Crystal; Symmetry; Case; Method; Theoretical E_g (direct) [eV]; experiment
Sc4AlSiNO8; No. 14; keeping the Y4AlSiNO8 lattice; r2SCANh; 4.877; -
orthorhombic perovskite cadmium metatitanate; No. 62; -; HSE; 3.695; band gap = 2.8 eV (powder, diffuse reflectance)
xenon; No. 229; under an applied pressure of 3 GPa; rVV10; 6.022; Xe (solid, Fm-3m) at ambient pressure: band gap = 9.28 eV (exciton absorption spectrum)
Zr2SnS6; No. 164; -; r2SCAN+rVV10; 1.888; -
BaSCl; No. 12; -; HSE; 3.351; -
zirconium trisulphide; No. 63; uniaxially strained by +1.5% along [001]; MN12-SX; 2.103; unstrained ZrS3 (ZrSe3 type, P21/m): smallest direct gap = 2.57 eV (single crystal, E perpendicular to b, optical absorption)
C6H11AuCl2S3; No. 19; uniaxially strained by +1% along [001]; LDA; 3.166; -
C17H15NO4; No. 1; -; DD-RSH-CAM; 5.290; -